First-principles data

Calculations on Li2CuW2O8 (space group P-1) (+3% uniaxial strain along [100], other dimensions held) with revPBE (remark: doubtful) yield a directionally averaged hole effective mass (harmonic mean) of 1.600 m₀.
Calculations on BaPbZr2O6 (space group Pmm2) with DFT (PBEsol) yield a mean atomic volume of 15 A^3/atom.
With DFT (PBEsol), we obtain for ZrVN2 (space group P4/mmm) an electronic DOS in a window of about ±0.2 eV centered on the Fermi energy of 0.734 states/eV per atom, an avg. Fermi velocity vF of 4.223 10⁵ m/s, a spin polarisation in the vicinity of the Fermi level of 33.62 %, a G_Hill of 156.2 GPa, a polycrystalline Young's modulus (Hill) of 389.1 GPa and an elastic modulus C11 of 470.9 GPa.
Calculations on HfZrN2 (space group C2/m) with WC yield an electronic DOS in a window of about ±0.2 eV centered on the Fermi energy of 0.315 states/eV per atom.
With DFT (PBEsol), we obtain for TiSi (space group P6_3/mmc) an incompressibility of 115 GPa.
With PET-MAD-S 1.6 (machine-learned potential), we obtain for AlSb (+0.8% [110] uniaxial strain) a mean atomic volume of 30 A^3/atom. Experimentally, unstrained AlSb (F-43m) has a volume of 28.86 Å³/atom (diffraction).
Calculations on YGaN2 (space group Pmc2_1) with DFT (PBEsol) yield an effective mass of electrons of 0.24 m₀.
Calculations on LaHg2 (space group P6/mmm) ((0001)-plane biaxial strain: -1%) with DFT (PBEsol) yield an electronic DOS in a window of about ±0.2 eV centered on the Fermi energy of 0.724 states/eV per atom, an avg. Fermi velocity vF of 5.480 10⁵ m/s, a strain energy of 1.484 meV per atom and a direction-averaged in-plane stress σip (positive for tension) of -1.198 GPa.
With DFT (r2SCAN), we obtain for Co2Si (space group P6_3/mmc) (under 6 GPa) an a-axis length of 3.825 Å, a c lattice constant of 4.788 Å, a crystal density of 7.988 g/cm3, an average nearest-neighbor distance ⟨dNN⟩ of 2.270 Å and an average Co-site bond length (first coordination sphere) of 2.445 Å. Experiment gives Co2Si (Pnma) at ambient pressure a density of 7.46 g/cm³ (X-ray).
With AM05, we obtain for Co3Cu (space group I4/mmm) a magnetization M of 1.2 μB per atom.
With DFT (PBEsol), we obtain for CaTiO3 (space group Pm-3m) (at the lattice parameters of CaZrO3) an effective mass of electrons of 0.64 m₀.
With PBE0@PBE, we obtain for ordered Sn0.25Ge0.75Se0.5Te0.5 (space group Pm) a theoretical bandgap of 1.4 eV.
With DFT (r2SCAN), we obtain for hexagonal TiB2 (under 16 GPa) (remark: without LO-TO splitting) a highest optical phonon frequency at Γ of 956 1/cm.
With DFT (PBEsol), we obtain for ordered TiSi0.5Ge0.5 (space group Pmma) ((100)-plane biaxial strain: +1.5%) a longest Ge bond length in the first coordination shell of 2.587 Å and a lattice strain perpendicular to the (100) planes of -1.546 %.
With PBE+D3(BJ), we obtain for VW2NbS8 (space group Pmm2) ((010)-plane biaxial strain: -0.75%) a mean atomic volume of 17 A^3/atom.
With DFT (PBE), we obtain for cubic PbZrO3 a ΔHf of -2.4 eV atom⁻¹.